When Nb (Im-3m) at ambient pressure is measured, the volume is 17.98 Å³/atom (diffraction). Calculations on Nb (space group Im-3m) (at 6 GPa) with r²SCAN yield a volume per atom of 17 Å³ per atom. As measured, SnO2 (P42/mnm) has a volume of 11.92 Å³/atom (diffraction). With MACE-MPA-0 (machine-learned potential), we obtain for tetragonal rutile tin dioxide a volume per atom of 13 Å³ per atom. Experiment gives Na2Se (Fm-3m) at ambient pressure a volume of 26.31 Å³/atom (diffraction). With PBEsol, we obtain for antifluorite sodium selenide (space group Fm-3m, #225) (P = 0.5 GPa) a volume per atom of 25 Å³ per atom. Calculations on Ti2GaC MAX phase (space group P63/mmc) with r²SCAN yield a volume per atom of 14 Å³ per atom. Measurements on unstrained PdCu3 (Pm-3m) find a volume of 12.56 Å³/atom (diffraction). Calculations on Cu3Au-type PdCu3 (-0.8% equibiaxial strain in (001)) with PBEsol yield a volume per atom of 12 Å³ per atom. Experimentally, unstrained AlAs (F-43m) has a volume of 22.67 Å³/atom (diffraction). With LDA, we obtain for aluminum arsenide (-3% [110] uniaxial strain) a volume per atom of 22 Å³ per atom. Experimentally, Ag (P63/mmc) has a volume of 18.04 Å³/atom (diffraction). Calculations on 4H hexagonal silver with LDA yield a volume per atom of 16 Å³ per atom. As measured, unstrained AlN (P63mc) has a volume of 10.43 Å³/atom (diffraction). Calculations on aluminum nitride (+4.5% equibiaxial strain in (0001)) with PET-OMAD-S (machine-learned potential) yield a volume per atom of 11 Å³ per atom. Experiment gives CoSi2 (Fm-3m) a volume of 12.87 Å³/atom (diffraction). Calculations on CaF2-type cobalt disilicide with r²SCAN yield a volume per atom of 13 Å³ per atom. Calculations on ordered Mg0.5Cd0.5S (space group P-4m2, #115) (+1% equibiaxial strain in (001)) with PBEsol+D3 yield a volume per atom of 23 Å³ per atom. Calculations on Ti3CN (space group R3m, #160) with PBEsol yield a volume per atom of 11 Å³ per atom. Calculations on ordered Mg0.5Zn0.5O (space group I4_1/amd, #141) with PBEsol yield a volume per atom of 10 Å³ per atom.